{"formula": "monoclinic ordered Zr0.5Ti0.5Au3", "sg": "C2/m, #12", "case": "neutral Zr vacancy, 32 atoms per supercell", "xc": "r2SCAN meta-GGA", "average outward displacement of the defect's nearest neighbors [Å]": -0.057, "greatest distance moved by any host atom [Å]": 0.158}
{"formula": "(11-20) rhombohedral ordered PbS0.25Se0.5Te0.25 surface", "sg": "R3m, #160", "case": "thickness t = 6.5 Å", "xc": "DFT (PBEsol)", "specific surface energy [J m-2]": 0.50}
{"formula": "orthorhombic Cd2Zn4S3Se3", "sg": "Pmm2, #25", "case": "Se-site Bi (site 2 of 3), 1 of 6 replaced", "xc": "HSE06 hybrid DFT", "remark": "doubtful: the cell isn't fully relaxed", "computed largest spacing between adjacent energy levels near the Fermi level [eV]": 0.768, "computed energy gap between occupied and unoccupied states [eV]": 0.000}
{"formula": "B1 MgTe", "xc": "HSE06 hybrid DFT", "computed energy band gap [eV]": 1.07, "lab value": "MgTe (F-43m): band gap = 3.6 eV"}